Simulation summary

Compound	Symmetry	Case	Theory	Remark	Result	experiment
AlNbO4	Cmmm	-	r2SCAN	-	hole mass (harmonic mean over directions) 1.636 m_e	-
BaMnWO6	P312, #149	+1% uniaxial strain along [11-20]	HSEsol	-	largest spin moment on one atom 2.947 μB	-
Sr3As2	P-3m1, #164	-	PBEsol	-	lowest optical phonon at the zone centre (negative if imaginary) 89.61 cm⁻¹	-
Cd5MgS4Se2	Pmm2, #25	-	BEEF-vdW	-	formation energy -0.79 eV/atom	-
ordered Mg0.5Zn0.5O	Pmmn, #59	at 8 GPa	M11	-	calculated smallest direct gap 11.65 eV	Mg0.5Zn0.5O (alloy, P63mc): band gap = 4.5 eV (film)
Hf3Si	Pm-3m, #221	on the lattice of Ti3Si	r2SCAN	-	mean distance to the nearest neighbour 2.800 Å; mean distance from the Hf site to its 12 nearest neighbours 2.800 Å	-
CaRuN	P42/mmc, #131	-	PBEsol	without LO-TO splitting	highest zone-center phonon 754 cm-1	-
MgCd2ZnSSe3	Pm, #6	-	PBEsol	doubtful	mean electronic relative permittivity 6.649; long-wavelength refractive index (mean over directions) 2.579	-
Hf3Fe2Ni	P4/mmm, #123	+3% uniaxial strain along [100], other dimensions held	HSE06	doubtful	energy relative to the unstrained cell 11.86 meV/atom	-
Mg3Pt2CuGa3	P-62m, #189	-	r2SCAN	-	density 8.335 g/cm³; mean distance to the nearest neighbour 2.620 Å; mean distance from the Cu site to its 9 nearest neighbours 2.607 Å	-
WOBr3	C2/m, #12	-	rVV10	-	density of states within about 0.2 eV of the Fermi level 0.974 states/eV per atom	-
Sc2GaAlN4	P4/mmm	-	PBEsol	-	bulk modulus 217 GPa	-
Ni2CuSn	I4/mmm, #139	-	r2SCAN	without LO-TO splitting	highest zone-center phonon 244 cm-1	-
SrCdS2O8	R-3, #148	on the lattice of SrMgS2O8	PBEsol	-	static dielectric constant 8.7	-
MgNiO2	I41/amd	-1% biaxial strain in the (001) plane	MACE-MPA-0 (machine-learned potential)	not the ground state	volume 9.5 Å³/atom	-
KBrCl2	R-3m, #166	-	r2SCAN	-	calculated band gap 2.68 eV	-
RbIn2ClBr2	I4/mmm, #139	on the lattice of KIn2ClBr2	WC	-	calculated band gap 1.57 eV	-
Rb2NaZnF6	Fm-3m	-	PET-MAD-S 1.6 (machine-learned potential)	-	volume 14.8 Å³/atom	-
Sc3Pd2Zn3Si	P-62m, #189	-	PET-OMAD-S (machine-learned potential)	without LO-TO splitting	highest zone-center phonon 280 cm-1	-
Mo5Ru3	P4/mmm	-	MACE-MPA-0 (machine-learned potential)	-	formation energy 0.21 eV/atom	-
HCdOF	Pnma	-	HSE06	without LO-TO splitting	highest zone-center phonon 3716 cm-1	-
FeSeS	Pmn21, #31	-	PBEsol	-	elastic Debye temperature 579.0 K; hole mass (harmonic mean over directions) 0.736 m_e	-
NaAuBaTeSe	P2, #3	-	PET-OMat-S (machine-learned potential)	-	formation energy -1.12 eV/atom	-
Sr2CuZn	R3m, #160	-	r2SCAN+SOC	-	calculated band gap 0.00 eV	-
Sr2Na2NiO2Se2	I4/mmm, #139	-	PBEsol	without LO-TO splitting	highest zone-center phonon 413 cm-1	-
ordered Sn0.25Si0.25Ge0.5	P3m1, #156	+4.5% uniaxial strain along [1-100]	GFN1-xTB (tight binding)	without LO-TO splitting	highest zone-center phonon 343 cm-1	-
Cr3Si-type Nb3Sb	-	at 2 GPa	r2SCAN	-	calculated band gap 0.00 eV	Nb3Sb (A15, Pm-3n) at ambient pressure: band gap = 0 eV (a metal, no gap)
In7As2P5	R3m	-	PET-MAD-S 1.6 (machine-learned potential)	-	volume 26.5 Å³/atom	-
MgNi3S4	P-43m, #215	+4.5% shear strain between [001] and [110]	PBEsol	without LO-TO splitting	highest zone-center phonon 464 cm-1	-
Ni4NbV3	I4/mmm	-	SevenNet-0 (machine-learned potential)	without LO-TO splitting	highest zone-center phonon 262 cm-1	-
Al4NP2As	P-4m2, #115	-	PBEsol	without LO-TO splitting	highest zone-center phonon 504 cm-1	-
Rb2Li2CaZnSe4	C222, #21	-	MACE-MPA-0+D3(BJ) (machine-learned potential)	-	lowest optical phonon at the zone centre (negative if imaginary) 47.89 cm⁻¹	-